GLLB-SC run on BaCaHf2O6 (space group P4/mmm), at 5 GPa finished: calculated VBM–CBM gap = 6.7 eV
RPBE+SOC run on NbScN₂Br₂ (space group #187), in the ScNbN₂I₂ lattice finished: calculated VBM–CBM gap = 0.0 eV
HSE06@PBE run on ordered Cd₀.₇₅Zn₀.₂₅Se (space group #6), [100] axis strained by +2.4%, remaining dimensions unchanged finished: calculated VBM–CBM gap = 1.4 eV
GGA-PBEsol run on HfGeSi2O8 (space group Pmmm) finished: calculated VBM–CBM gap = 1.6 eV
GGA-PBEsol run on Cd₃F₂Br₂Cl₂ (space group #69) finished: calculated VBM–CBM gap = 2.1 eV
r2SCAN+D3(BJ) run on cubic ZnTe, +2% (001) biaxial strain finished: calculated VBM–CBM gap = 1.7 eV [measured: unstrained ZnTe (F-43m): band gap = 2.3 eV (bulk)]
HSE06@PBE run on MgZnO2 (space group Fd-3m) finished: calculated VBM–CBM gap = 4.6 eV [measured: MgZnO2 (alloy, P63mc): band gap = 4.5 eV (film)]
GLLB-SC run on ZrHfSr₂O₆ (space group #87), -1.5% (001) biaxial strain finished: calculated VBM–CBM gap = 7.0 eV
HSE06@PBE run on Al₃Ga₃In₂N₈ (space group #6) finished: calculated VBM–CBM gap = 2.2 eV
HSE06@PBE run on Ge3N4 (space group P31c) finished: calculated VBM–CBM gap = 3.7 eV
HSE run on TiZrSr₂O₆ (space group #25) finished: calculated VBM–CBM gap = 4.1 eV
HSE run on GaTiLa₂O₆ (space group #123), at a pressure of 15 GPa finished: calculated VBM–CBM gap = 0.0 eV
r²SCAN run on Al₂Ga₅InN₈ (space group #8) finished: calculated VBM–CBM gap = 2.1 eV
GGA-PBE run on HgAg₂O₂ (space group #139), in the K₂HgO₂ lattice finished: calculated VBM–CBM gap = 0.0 eV
GW (G0W0 from PBE) run on rock-salt SrS (space group Fm-3m) finished: calculated VBM–CBM gap = 4.0 eV [measured: band gap = 4.32 eV (an indirect gap, at an unstated temperature)]
HSE06@PBE run on CdZnSeTe (space group R3m) finished: calculated VBM–CBM gap = 1.5 eV